| crystal | symmetry | system | functional | calculated VBM–CBM gap [eV] | expt. |
|---|---|---|---|---|---|
| VSn2 | - | slab cut parallel to the (0001) plane, about 7 Å thick | WC | 0.00 | - |
| Ga2TeSe | #186 | 2D form, 2 layers | HSE06+D3 | 1.75 | GaTe0.5Se0.5 (alloy, monoclinic, C2/m): band gap 1.8 eV (nanostructure, photoluminescence) |
| CaZrN2 | #74 | - | HSE03+SOC | 0.00 | - |
| La3Al4GaSnO14 | #5 | - | evGW0@r²SCAN | 6.48 | - |
| Ba2ZnAsSb | #11 | - | HSE06 | 0.94 | - |
| FeCo8 | #12 | - | HSE06 | 0.00 | - |
| KNa2Sb | #225 | (110) facet, 8.2 Å film | HSE06 | 0.70 | KNa2Sb (cubic, Fm-3m): band gap 1.0 eV (p-type photocathode) |
| MgRuNiAl | #216 | - | optB88-vdW | 0.00 | - |
| SnSi2N4 | Pm | - | HSE03 | 3.34 | - |
| KNa2VO4 | #121 | - | r²SCAN+rVV10 | 4.30 | - |
| Zr2TiVTe8 | #12 | - | PBEsol+DMFT | 0.00 | - |
| AgCdInSe3 | #8 | (010) facet, 6.4 Å film | r2SCAN | 1.47 | - |
| Cd2OS | #122 | - | HSE06 | 1.34 | - |
| CrMoRu6 | #187 | - | HSE06 | 0.00 | - |
| Ti3RhZn2 | #99 | (110) facet, 4.4 Å film | PBEsol+DMFT | 0.00 | - |
| InGa3N4 | I-42m | (100) surface, 6.9 Å film | HSE06 | 0.86 | In0.25Ga0.75N (alloy, wurtzite, P63mc): band gap 2.71 eV (film, spectroscopic ellipsometry) |
| Y3NiAl3Ge2 | #189 | (10-10) facet, 11.9 Å film | HSE12s | 0.00 | - |
| Sr2CuGe2O7 | #113 | (100) facet, 8.3 Å film | r²SCAN+D3(BJ) | 0.74 | - |
| Pt4Pd4Zn | #139 | - | WC | 0.00 | - |
| BiMnSe3 | #11 | - | HISS | 0.00 | - |
| Pd2Au6Al | - | slab cut parallel to the (100) plane, about 14 Å thick (on the ordered crystal's own axes), with Pt for the outermost Au | HISS+SOC | 0.00 | - |
| Rh2AgSn4 | #166 | - | TM | 0.00 | - |
| PtCu2Al2 | #156 | (11-20) facet, 4.1 Å film | HISS+SOC | 0.00 | - |
| Pb2AuI7 | P-1 | (100) surface, 17.3 Å film | HISS | 1.78 | - |
| Hf2Se | - | slab cut parallel to the (0001) plane, about 12 Å thick | HSE06 | 0.00 | - |
| CdZnTe2 | Pmc21 | (110) surface, 7.7 Å film | HSE06 | 2.37 | - |
| Co5Ni2 | - | (001) film, about 11 Å thick ({210} on the underlying cubic axes), with Fe for the outermost Co | PBEsol | 0.00 | - |
| YCuOSe | #129 | - | HSE06 | 2.39 | optical gap 2.58 eV (polycrystal, bulk sample) |
| ScBiSb2S3Te3 | #6 | - | LDA | 0.46 | - |
| TaMo | #12 | (100) facet, 4.0 Å film | HSE06 | 0.00 | - |
| Ni8N | #225 | (111) facet, 8.2 Å film | HISS | 0.00 | - |
| GeO2 | #12 | (100) facet, 13.7 Å film | PBEsol | 2.30 | bulk GeO2 (amorphous): optical gap 5.6 eV (absorption edge, fused glass) |